Simulation summary

rhombohedral Bi2Se3 (R-3m); HISS; theoretical largest gap near E_F: 1.020 eV; theoretical energy gap between occupied and unoccupied states: 1.020 eV; vs experimental value: band gap 0.28 eV (tetradymite type)
SrRh2P2 (P3221); HSE12s; theoretical largest gap near E_F: 0.490 eV; theoretical energy gap between occupied and unoccupied states: 0.490 eV
wolframite nickel tungstate, nickel-site palladium (Pd_Ni), x_Pd = 25%; HSE06 (remark: not the ground state); theoretical largest gap near E_F: 2.387 eV; theoretical energy gap between occupied and unoccupied states: 2.387 eV; total magnetic moment per cell: 4 μB; largest single-site spin moment (m_max): 1.763 μB; vs experimental value: undoped NiWO4 (wolframite, P2/c): band gap 2.97 eV
ordered In₀.₇₅Ga₀.₂₅P (Pmm2); LDA; theoretical largest gap near E_F: 0.672 eV; theoretical energy gap between occupied and unoccupied states: 0.672 eV; vs experimental value: In0.75Ga0.25P (P63mc): band gap 1.6 eV (nanostructure, 10 K, photoluminescence assigned to band-to-band emission)
ordered CdS₀.₄Se₀.₆ (Cm), neutral sulfur vacancy (V_S) (site 2 of 2), simulation box of 30 atoms; AM05; theoretical largest gap near E_F: 0.848 eV; theoretical energy gap between occupied and unoccupied states: 0.848 eV
NiSr₂PoO₆ (C2/m), neutral oxygen vacancy (V_O) (5-fold site), simulation box of 30 atoms; HISS; theoretical largest gap near E_F: 1.005 eV; theoretical energy gap between occupied and unoccupied states: 1.005 eV
Al₅GaP₂As₄ (P3m1); r2SCANh; theoretical largest gap near E_F: 2.148 eV; theoretical energy gap between occupied and unoccupied states: 2.148 eV
GaZn₂AgO₄ (I4̄2m), silver-site cobalt (Co_Ag), 1 of 4 replaced; HSE06 (remark: doubtful: the moment doesn't fit the electron count, so bands are partly filled on this k-mesh); theoretical largest gap near E_F: 1.316 eV; theoretical energy gap between occupied and unoccupied states: 0.000 eV; total magnetic moment per cell: 2.75 μB; largest single-site spin moment (m_max): 2.692 μB
Zn3GaAlN4 (Cc), neutral N vacancy (site 1 of 4), 36-atom cell; Hartree-Fock (remark: doubtful); theoretical largest gap near E_F: 5.388 eV
TaCrSr₂O₆ (I4/m), strontium-site indium (In_Sr), 1 of 8 replaced; HSE06 (remark: not the ground state; doubtful); theoretical largest gap near E_F: 1.264 eV
stannite-type copper zinc germanium sulfide, copper-site tin (Sn_Cu), 1 of 10 replaced; r²SCAN; theoretical largest gap near E_F: 0.662 eV; theoretical energy gap between occupied and unoccupied states: 0.000 eV; vs experimental value: undoped Cu2ZnGeS4 (stannite, I-42m): band gap 2.25 eV (300 K, direct)
SnSSe (P3m1); PBEsol+D3; theoretical largest gap near E_F: 0.500 eV; theoretical energy gap between occupied and unoccupied states: 0.500 eV; vs experimental value: SnSSe (alloy, P-3m1): band gap 1.59 eV (nanostructure, diffuse reflectance)
Al₄N₃P (Cmc2₁), neutral hydrogen interstitial defect (Hᵢ), simulation box of 48 atoms; ωB97X (remark: doubtful); theoretical largest gap near E_F: 5.475 eV
CsAcS2 (R-3m); DD-r2SCANH; theoretical largest gap near E_F: 4.521 eV; theoretical energy gap between occupied and unoccupied states: 4.521 eV
Al₂Sc₃YN₆ (C2/m), neutral aluminum on the scandium site (Al_Sc) (site 2 of 2), simulation box of 36 atoms; r2SCAN+SOC; theoretical largest gap near E_F: 0.912 eV; theoretical energy gap between occupied and unoccupied states: 0.912 eV
Ta₂Bi₄O₁₁ (P1̄), bismuth-site germanium (Ge_Bi) (site 3 of 4), 1 of 8 replaced; ωB97X (remark: doubtful); theoretical largest gap near E_F: 6.853 eV
Zn₂Hg₂MgTe₅ (R3m); HSE06; theoretical largest gap near E_F: 1.050 eV; theoretical energy gap between occupied and unoccupied states: 1.050 eV
LiK₂Sb (Cmcm), neutral potassium vacancy (V_K), simulation box of 32 atoms; HSE06; theoretical largest gap near E_F: 1.122 eV; theoretical energy gap between occupied and unoccupied states: 0.039 eV; largest single-site spin moment (m_max): 0.217 μB
CaH₂PbO₂Br₂ (Cm), oxygen-site nitrogen (N_O) (3-fold site), 1 of 8 replaced; GW (G0W0 from r2SCAN) (remark: doubtful); theoretical largest gap near E_F: 2.098 eV
silica (Cmc2₁), oxygen-site hydrogen (H_O) (site 2 of 5), 1 of 16 replaced; LDA; theoretical largest gap near E_F: 3.757 eV; theoretical energy gap between occupied and unoccupied states: 0.594 eV; vs experimental value: undoped SiO2 (quartz, P3121): band gap 9.0 eV (approximate)
Bi₄Au₃La₃ (I4̄3d); HSE06; theoretical largest gap near E_F: 0.756 eV; theoretical energy gap between occupied and unoccupied states: 0.756 eV
copper thiophosphate (I4̄2m), phosphorus-site arsenic (As_P), 1 of 4 replaced; LDA; theoretical largest gap near E_F: 0.440 eV; theoretical energy gap between occupied and unoccupied states: 0.440 eV
Cd2HgZnTe4 (Pmm2), neutral Cd-on-Zn antisite, 32-atom cell; MS1; theoretical largest gap near E_F: 0.470 eV; theoretical energy gap between occupied and unoccupied states: 0.470 eV
Au₂BaGeTe₄ (I222); PBE0 (remark: doubtful); theoretical largest gap near E_F: 1.038 eV
Bi₂Ba₅O₂ (P4/mmm), bismuth-site selenium (Se_Bi) (12-fold site), 1 of 8 replaced; HSE06; theoretical largest gap near E_F: 0.584 eV; largest single-site spin moment (m_max): 0.012 μB
GaInSe₃ (C2/m), gallium-site tin (Sn_Ga), 1 of 6 replaced; r²SCAN; theoretical largest gap near E_F: 0.808 eV; theoretical energy gap between occupied and unoccupied states: 0.000 eV
zirconium germanate (I4₁/a), zirconium-site calcium (Ca_Zr), 1 of 4 replaced; MS1; theoretical largest gap near E_F: 4.059 eV; theoretical energy gap between occupied and unoccupied states: 0.000 eV
Bi₃LuO₆ (R3̄); r2SCAN-L; theoretical largest gap near E_F: 2.296 eV; theoretical energy gap between occupied and unoccupied states: 2.296 eV
Ti3SiO8 (Cm); HSEsol; theoretical largest gap near E_F: 4.295 eV; theoretical energy gap between occupied and unoccupied states: 4.295 eV
TiLiNO (Pmmn), neutral titanium on the lithium site (Ti_Li), simulation box of 32 atoms; HSE06; theoretical largest gap near E_F: 1.324 eV; theoretical energy gap between occupied and unoccupied states: 0.000 eV
GeSb₂S₄ (R3m), neutral hydrogen interstitial defect (Hᵢ), simulation box of 28 atoms; vdW-DF-cx; theoretical largest gap near E_F: 0.277 eV; theoretical energy gap between occupied and unoccupied states: 0.000 eV
ZnPdLa₂O₆ (R3̄), zinc-site cadmium (Cd_Zn), 1 of 4 replaced; PBEsol; theoretical largest gap near E_F: 1.330 eV; theoretical energy gap between occupied and unoccupied states: 1.330 eV